Calculated properties

[HISS] (100) orthorhombic VOF surface (Pnma), film thickness 10.5 Å: VBM depth below vacuum = 7.15 eV
[WC] Ru2GeSi (Fm-3m), (110) surface, 8.4 Å film: work function Φ = 4.91 eV
[rev-vdW-DF2] cubic TaV2Ru (F-43m), neutral vacant Ta site, pure-element reservoirs, 32-atom supercell (remark: doubtful: it includes the strain energy of another functional's geometry): ΔE_f = 3.67 eV
[SevenNet-l3i5 (machine-learned potential)] tetragonal Ba2CuN2 (I4/mmm): mean atomic volume = 22.2 Å3/atom
[HSE06] orthorhombic ordered MgSb0.5As1.5 (Cmc2_1): theoretical E_gap = 1.14 eV
[r2SCAN] monoclinic Ir2Co5Ni3 (Cm), neutral vacant Ir site (next to 4 Co, 3 Ir and 5 Ni), supercell of 30 atoms: average outward displacement of the defect's nearest neighbors = -0.043 Å, largest host-atom relaxation distance = 0.080 Å
[SCAN+rVV10] monoclinic CdAg5Al10 (Cm), two widely spaced dopants: N(E) within ~0.4 eV of E_F = 0.331 states/eV per atom
[r2SCAN+rVV10] Sr2PbSnO6 (P21/c), neutral O vacancy (site 1 of 3), 40-atom cell: theoretical max. energy gap near E_F = 1.303 eV, theoretical energy of the lowest unoccupied state relative to the highest occupied state = 1.303 eV
[PBEsol] triclinic ordered AlP0.5As0.5 (P-1): lattice parameter a = 3.650 Å, lattice constant b = 6.354 Å, c-axis lattice parameter = 6.879 Å, density = 3.926 g/cc, average distance from each atom to its closest neighbor = 2.533 Å, mean interatomic distance between aluminum and its 6 nearest neighbouring atoms = 2.568 Å
[PBEsol+DMFT] delafossite LaCuO2, Nb-on-Cu substitution, 1 out of 8: largest lasting magnetic moment of any d shell in the paramagnetic regime = 1.924 μ_B, largest unscreened (instantaneous) d-shell local moment = 2.222 μ_B
[r2SCAN] CoPd3Ni4 (I4/mmm): magnetization M = 0.78 Bohr magnetons per atom
[rVV10] trigonal Nb2MoSe4Te2 (P3m1), Ta-on-Nb substitution (site 2 of 2), with 25% tantalum (remark: doubtful): N(E) within ~0.4 eV of E_F = 0.633 states/eV per atom, net spin magnetization integrated over the cell = 1.424 μ_B, maximum site-projected spin moment = 0.333 μ_B
[LDA] δ-Al3Ni2, Co-on-Ni substitution, 1 out of 18 (remark: doubtful: it includes the strain energy of another functional's geometry): substitutional energy = 0.22 eV
[PBEsol] Sc4Bi2O (I4/mmm), (100) surface, 6.4 Å film: average distance from each atom to its closest neighbor = 2.467 Å, vertical distance between the film's topmost and bottommost nuclei = 4.565 Å, separation of the closest pair of atoms = 2.119 Å
[HSEsol] (10-10) hexagonal SrMgAl4 surface (P6/mmm), film thickness 16.1 Å: theoretical E_gap = 0.00 eV
[SOGGA] MgY3N, (10-10) slab, around 8 Å thick, {211} surface in the parent cubic setting, substitutional La on the outermost Y sites: work function Φ = 2.59 eV
[r2SCAN] tetragonal MgCd6ZnSe8 (P-42m), Sb-on-Se substitution (next to 3 Cd and 1 Mg), 1 out of 16: theoretical energy of the lowest unoccupied state relative to the highest occupied state = 0.000 eV
[HSE06] clinopyroxene MgGeO3 (C2/c), Mo-on-Ge substitution, 1 out of 8: theoretical max. energy gap near E_F = 2.071 eV, theoretical energy of the lowest unoccupied state relative to the highest occupied state = 2.046 eV, net spin magnetization integrated over the cell = 2 μ_B; vs observed: undoped MgGeO3 (Pbca): optical gap 5.68 eV (polycrystal, 295 K, diffuse reflectance)
[LDA] monoclinic Cu9Sn2Sb (C2/m): N(E) within ~0.4 eV of E_F = 0.290 states/eV per atom
[r2SCAN] (11-20) trigonal HgZnSeTe surface (P3m1), film thickness 6.4 Å: theoretical direct gap E_g,dir = 1.677 eV
[HISS+SOC] Pb3Zn2S2Te3 (Cm), (010) surface, 6.1 Å film: theoretical E_gap = 0.74 eV
[PBEsol0] Mg2Cd3Se3Te2 (Cm), neutral Cd-on-Te antisite (next to 1 Cd and 3 Mg), 30-atom cell (remark: doubtful: the moment doesn't fit the electron count, so bands are partly filled on this k-mesh): net spin magnetization integrated over the cell = 1.5 μ_B, maximum site-projected spin moment = 0.138 μ_B
[r2SCAN] MgSn2As2, (11-20) slab, ~8 Å thick, indexed on the ordered crystal's axes: VBM depth below vacuum = 4.74 eV
[r2SCAN+D3(BJ)] orthorhombic SiSe (Cmc2_1), atomically thin sheet, layer count 3: electron effective mass = 0.31 m₀